Calculated properties

PET-OMat-S (machine-learned potential) predicts that V₂FeSi [Fm3̄m, No. 225] (remark: not the ground state; without LO-TO splitting) has a highest phonon wavenumber at q = 0 (without LO–TO splitting) of 354 cm-1.
DFT-r2SCAN gives aluminum antimonide (+2% equibiaxial strain in (001)) (remark: without LO-TO splitting) a highest phonon wavenumber at q = 0 (without LO–TO splitting) of 308 cm-1. In experiments on unstrained AlSb (F-43m), the highest zone-centre phonon is 319 cm⁻¹ (infrared reststrahlen reflectivity).